Q: What does GGA-PBEsol give for potassium lithium platinum oxide (K$_{2}$Li$_{2}$PtO$_{4}$) (space group C2/m)?
A: The calculated direct gap E$_{g}$,dir is 1.383 eV.

Q: What does HSE give for Li4OBrI (space group I4mm, No. 107)?
A: The calculated direct gap E$_{g}$,dir is 5.575 eV.

Q: What does r2SCAN0 give for GeSiS$_{2}$Se$_{2}$ (space group C2)?
A: The calculated direct gap E$_{g}$,dir is 3.817 eV.

Task: estimate the GGA-PBEsol result for Cd$_{5}$ZnS$_{3}$Se$_{3}$ (space group R3).
Answer: calculated direct gap E$_{g}$,dir 0.658 eV

Q: What does HSE give for MgCu2SiSeTe3 (space group Cm) (+2.25% biaxial strain in the (001) plane)?
A: The calculated direct gap E$_{g}$,dir is 1.550 eV, the E$_{strain}$ is 5.219 meV atom⁻¹ and the average in-plane stress (σ$_{xx}$ + σ$_{yy}$)/2 (tensile > 0) is 1.374 GPa.

Q: What does HSE12s give for BiSbSe$_{2}$Te (space group P2$_{1}$/m) (under 3 GPa pressure)?
A: The calculated direct gap E$_{g}$,dir is 0.683 eV.
As measured, BiSbSe2Te (tetradymite solid solution, R-3m) at ambient pressure has a band gap of 0.3 eV (77 K, scanning tunneling spectroscopy).

Task: estimate the MS1 result for barium lutetium oxide (Ba$_{3}$Lu$_{4}$O$_{9}$) (space group R32).
Answer: calculated direct gap E$_{g}$,dir 3.631 eV
When Ba3Lu4O9 (R3) is measured, the band gap is 5.64 eV (powder, diffuse reflectance).

Task: estimate the GW (G₀W₀@r2SCAN) result for BPS$_{4}$ (space group I222).
Answer: calculated direct gap E$_{g}$,dir 4.055 eV
As measured, BPS4 (alloy, Ibam) has a band gap of 3.3 eV (UV-vis-NIR spectroscopy).

Task: estimate the WC result for YSH (space group P-6m2).
Answer: calculated direct gap E$_{g}$,dir 2.018 eV

Q: What does evGW@r2SCAN give for gallium aluminum antimonide (Ga$_{2}$AlSb$_{3}$) (space group C222)?
A: The calculated direct gap E$_{g}$,dir is 1.344 eV.

Task: estimate the DD-r2SCANH result for sodium lithium gallium fluoride (Na$_{2}$LiGaF$_{6}$) (space group Fm$\bar{3}$m).
Answer: calculated direct gap E$_{g}$,dir 12.58 eV

Q: What does HSE give for LiLa$_{2}$CuO$_{2}$S$_{2}$ (space group P$\bar{4}$m2) ((100)-plane biaxial strain: -0.8%)?
A: The calculated direct gap E$_{g}$,dir is 3.326 eV.

Q: What does HSE give for scandium gallium nitride (Sc$_{2}$GaN$_{3}$) (space group Pmmm) (in the Sc$_{2}$InN$_{3}$ lattice)?
A: The calculated direct gap E$_{g}$,dir is 1.638 eV.

Task: estimate the LDA result for Sr2TeH2 (space group I4/mmm) (on the lattice of Ca2TeH2).
Answer: calculated direct gap E$_{g}$,dir 1.580 eV

Q: What does B1WC give for GaB$_{4}$As$_{3}$PSb (space group P1) (uniaxial strain ∥ [100]: -1.6%)?
A: The calculated direct gap E$_{g}$,dir is 2.667 eV.

Q: What does HSE give for lithium copper scandium telluride (LiCuSc$_{2}$Te$_{4}$) (space group I$\bar{4}$2m)?
A: The calculated direct gap E$_{g}$,dir is 2.267 eV.

Q: What does HSE give for francium lutetium silver bromide (Fr$_{2}$LuAgBr$_{6}$) (space group Fm$\bar{3}$m) (uniaxial strain ∥ [110]: +0.75%)?
A: The calculated direct gap E$_{g}$,dir is 4.603 eV.

Task: estimate the TPSSh result for Lu$_{4}$Se$_{5}$S (space group P$\bar{1}$) (in the Y$_{4}$Se$_{5}$S lattice).
Answer: calculated direct gap E$_{g}$,dir 2.311 eV

Task: estimate the GGA-PBEsol result for Ca$_{2}$Y$_{2}$AgAuTe$_{6}$ (space group Amm2).
Answer: calculated direct gap E$_{g}$,dir 0.711 eV

Task: estimate the HSE06@PBE result for calcium magnesium antimonide (CaMg$_{2}$Sb$_{2}$) (space group P$\bar{3}$m1) ((0001) biaxial strain, ε$_{∥}$ = +3%, ε$_{⊥}$ = 0).
Answer: calculated direct gap E$_{g}$,dir 1.539 eV

Task: estimate the HSE06+D3(BJ) result for BiIn$_{2}$SbTe$_{6}$ (space group Pm) ((001)-plane biaxial strain: +1.5%).
Answer: calculated direct gap E$_{g}$,dir 0.681 eV

Q: What does SCAN0 give for CaZnOS (space group P6$_{3}$mc) (uniaxially strained by +1.5% along [11$\bar{2}$0], zero transverse strain)?
A: The calculated direct gap E$_{g}$,dir is 4.957 eV.
Experimentally, unstrained CaZnOS (hexagonal, P63mc) has a band gap of 3.7 eV.

Q: What does r²SCAN give for Cd$_{3}$Hg$_{2}$S$_{4}$Te (space group Imm2) (under 4 GPa pressure)?
A: The calculated direct gap E$_{g}$,dir is 0.415 eV.

Task: estimate the HSE result for RbCd4P2As (space group R-3m).
Answer: calculated direct gap E$_{g}$,dir 0.488 eV